Calculated properties

## Hf₃ZrSe₈ [No. 10], S(Se) (site 2 of 4), sublattice concentration 1/16
r²SCAN+D3(BJ) results
cell parameter a: 6.181 angstrom
cell length b: 3.751 angstrom
c-axis lattice parameter: 12.97 angstrom
average distance from the dopant site to its 3 nearest neighbors: 2.537 angstrom
relative change in volume per atom: -0.632 %

## spinel zinc thiochromite [No. 227]
BLYP results
magnetization M: 0.86 Bohr magnetons per atom
experiment: saturation moment per atom 0.8571 μB (single crystal, in a saturating field, 1.5 K, pulsed-field magnetisation)

## NiFe(100) slab [No. 12], 4.1 Å thick film
GGA-PBE results
vacuum work function: 4.74 eV

## KNaBi₈O₁₂I₂ [No. 71]
r²SCAN results
atomic volume: 25.7 A^3/atom

## Ge₅C [No. 189]
GFN1-xTB (tight binding) results
density of electronic states g(E) within roughly 0.4 eV on either side of the Fermi level: 0.066 states/eV per atom

## W₃MoS₄Te₄ [No. 156], Bi(Te) (site 4 of 4), x_Bi = 25%
rev-vdW-DF2 results
cell parameter a: 3.328 angstrom
c-axis lattice parameter: 26.81 angstrom
average distance from the dopant site to its 3 nearest neighbors: 2.968 angstrom
relative change in volume per atom: 0.252 %

## HfTiIr2Si4 [Pm], Zn substituting for Si (site 4 of 4), under +2% of biaxial strain in the (001) plane (on the ordered crystal's own axes), 12.5% Zn
optB88-vdW results
density of electronic states g(E) within roughly 0.4 eV on either side of the Fermi level: 0.495 states/eV per atom

## iron monoaluminide (FeAl) [No. 221], (110)-oriented surface, 4.1 Å thick film
LDA results
remark: doubtful: it includes the strain energy of another functional's geometry
E_surf: 2.17 J/m^2